PbSiCTe [R3m], sheet, 2 layers by HSE06@PBE => theoretical Eg (direct) 0.979 eV
zinc-blende AlSb by GLLB-SC => theoretical Eg (direct) 2.650 eV [experimental value: smallest direct gap = 2.22 eV (300 K, optical)]
α-SnS [Pnma], (110) surface, 7.6 Å film by rev-vdW-DF2 => theoretical Eg (direct) 1.096 eV [experimental value: bulk SnS (alpha-SnS, orthorhombic Pnma): smallest direct gap = 1.3 eV (single crystal, 300 K, spectroscopic ellipsometry)]
AgAsO2 [C2], (001) face, 18.9 Å film by PBE0@PBE => theoretical Eg (direct) 4.544 eV
HfZrO4 [Cmmm] by HSE06 => theoretical Eg (direct) 5.290 eV
tetragonal CaC2 by r2SCAN => theoretical Eg (direct) 2.727 eV
Sc2AlN3 [Cmcm], (001) face, 8.7 Å film by HSE06 => theoretical Eg (direct) 1.804 eV
Al2GaP2As [Imm2], (010) surface, 5.9 Å film by HSE06@PBE => theoretical Eg (direct) 1.461 eV
GeSSe [P3m1], two-dimensional crystal, 1 layer by PBEsol0 => theoretical Eg (direct) 2.061 eV
Li2AgAlN2 [Pmn21], (100) face, 4.8 Å film by PBE (remark: doubtful: the cells may differ in a second way, such as a distortion that only some of them made, so their differences needn't come from the stated change) => theoretical Eg (direct) 0.775 eV
In2SeS [R3m], two-dimensional crystal, 1 layer by WC => theoretical Eg (direct) 1.785 eV
Sc2TiSiO7 [Cm], (010) surface, 4.3 Å film by HSE03 => theoretical Eg (direct) 4.828 eV
BiSbTe3 [C2/m], two-dimensional crystal, 2 layers by HSE06@PBE => theoretical Eg (direct) 0.742 eV
CdPSe3 [R-3], two-dimensional crystal, 2 layers by PBE0@PBE => theoretical Eg (direct) 3.027 eV
layered hexagonal AlN, (10-10) face, 5.7 Å film by PBE+D3 => theoretical Eg (direct) 1.782 eV [experimental value: AlN (F-43m): smallest direct gap = 5.93 eV (film, spectroscopic ellipsometry)]
InGa2Se2S [Cm], two-dimensional crystal, 1 layer by r²SCAN+rVV10 => theoretical Eg (direct) 2.463 eV
Mo2SSe3 [C2/m], sheet, 1 layer by PBE0@PBE => theoretical Eg (direct) 2.815 eV
ZrTiO4 [P2/c], (001) face, 5.1 Å film by HSE06 => theoretical Eg (direct) 4.219 eV [experimental value: bulk ZrTiO4 (alloy, Pbcn): band gap = 3.65 eV (diffuse reflectance at room temperature)]
Sr2FeH6 [Fm-3m], (111) face, 17.2 Å film by TPSS (remark: doubtful) => theoretical Eg (direct) 1.524 eV
zinc-blende BP [F-43m], (110) face, 6.4 Å film by WC => theoretical Eg (direct) 1.501 eV [experimental value: BP (F-43m): smallest direct gap = 4.25 eV (film, photo- and electroreflectance)]
GeSi5 [Imm2] by PBE => theoretical Eg (direct) 1.031 eV
GaAlN2, (100) film, about 10 Å thick ({11-20} on the underlying hexagonal axes) by PBEsol => theoretical Eg (direct) 2.365 eV
rock-salt SrTe [Fm-3m] by PBE => theoretical Eg (direct) 2.519 eV [experimental value: smallest direct gap = 3.6 eV (optical spectroscopy)]
AgGaBr4 [C2/m] by HSE06@PBE => theoretical Eg (direct) 2.407 eV